First-principles data

Task: estimate the PBE+D3(BJ) result for AsNbO4 (Pmn2_1, no. 31) (uniaxial [001] strain of -1.2%).
Answer: mean atomic volume 14.7 Å3/atom

Task: estimate the rev-vdW-DF2 result for Ge2As2Te5 (P-3m1, no. 164) (P-3m1 atomic arrangement with 0% mixed pairs).
Answer: mean atomic volume 27.1 Å3/atom

Q: What does r2SCAN meta-GGA give for Cs3MnBr5 (I4/mcm, no. 140)?
A: The mean atomic volume is 40.3 Å3/atom.
Measurements on it find a volume of 39.83 Å³/atom (diffraction).

Q: What does GGA-PBEsol give for Ag10Cu2Sn3Sb (Pm)?
A: The mean atomic volume is 17.6 Å3/atom.

Q: What does GFN1-xTB (tight binding) give for GaB5N4P2 (Cm) (at 0.5 GPa)?
A: The mean atomic volume is 12.2 Å3/atom.

Q: What does GGA-PBE give for ScMn5Sn2C2 (I4/mmm, no. 139) (under biaxial strain of -0.75% in the (110) plane)?
A: The mean atomic volume is 14.1 Å3/atom.

Q: What does PBE+D3(BJ) give for Ta3NbS7Se (P3m1, no. 156) (under biaxial strain of -1.5% in the (0001) plane)?
A: The mean atomic volume is 18.3 Å3/atom.

Q: What does PBE+D3(BJ) give for WMoO2S2 (P-6m2, no. 187) (under biaxial strain of -1% in the (0001) plane)?
A: The mean atomic volume is 14.1 Å3/atom.

Q: What does MS2 give for CuBiF4 (R-3m, no. 166)?
A: The mean atomic volume is 13.9 Å3/atom.

Q: What does GGA-PBEsol give for ordered Hf0.25Zr0.75S2 (P-4m2, no. 115)?
A: The mean atomic volume is 19.9 Å3/atom.

Task: estimate the PET-MAD-S 1.6 (machine-learned potential) result for Nb3Mo3Al2 (Pmm2) (+0.8% uniaxial strain along [100]).
Answer: mean atomic volume 16.4 Å3/atom

Q: What does r2SCAN meta-GGA give for BaCaSn2O6 (I-42m)?
A: The mean atomic volume is 13.3 Å3/atom.

Q: What does PBE+D3(BJ) give for AlB5P6 (Amm2, no. 38)?
A: The mean atomic volume is 16.3 Å3/atom.

Task: estimate the GGA-PBEsol result for ScInN2 (P4/mmm).
Answer: mean atomic volume 11.9 Å3/atom

Q: What does TPSS give for Pd5Si6 (C2/c, no. 15) (pressurized to 6 GPa)?
A: The mean atomic volume is 14.0 Å3/atom.

Task: estimate the PET-OMat-S+D3(BJ) (machine-learned potential) result for SnPt2S3Se3 (P3m1, no. 156) (uniaxial [11-20] strain of +1.5%) (remark: doubtful: it relaxed to a cell whose proportions differ from the given one's by over 8%).
Answer: mean atomic volume 20.2 Å3/atom

Q: What does PET-MAD-S 1.6 (machine-learned potential) give for SnSi2 (I4/mmm, no. 139)?
A: The mean atomic volume is 20.0 Å3/atom.

Task: estimate the GGA-PBEsol result for CsVBr3 (P6_3/mmc, no. 194) (under biaxial strain of +3% in the (10-10) plane) (remark: not the ground state).
Answer: mean atomic volume 32.1 Å3/atom
Experimentally, unstrained CsVBr3 (P63/mmc) has a volume of 31.36 Å³/atom (diffraction).

Task: estimate the GGA-PBEsol result for NbZrN2 (P-6m2).
Answer: mean atomic volume 11.0 Å3/atom

Task: estimate the PET-OMat-S (machine-learned potential) result for cubic perovskite lanthanum aluminate (under biaxial strain of +1% in the (111) plane).
Answer: mean atomic volume 11.2 Å3/atom
Experiment gives unstrained LaAlO3 (Pm-3m) a volume of 11.08 Å³/atom (diffraction).

Task: estimate the MACE-MPA-0 (machine-learned potential) result for Ba2ZrTiO6 (P4/mmm, no. 123) (initially P4mm).
Answer: mean atomic volume 14.3 Å3/atom

Task: estimate the GGA-PBEsol result for Hf2GeSiO8 (Cmm2, no. 35).
Answer: mean atomic volume 10.4 Å3/atom

Q: What does GGA-PBE give for NiTa2 (Fm-3m, no. 225)?
A: The mean atomic volume is 17.6 Å3/atom.
When NiTa2 (I4/mcm) is measured, the volume is 15.55 Å³/atom (diffraction).

Task: estimate the EAM (force field) result for Ni2Cu3 (C2/m, no. 12) (under biaxial strain of +1% in the (001) plane).
Answer: mean atomic volume 11.7 Å3/atom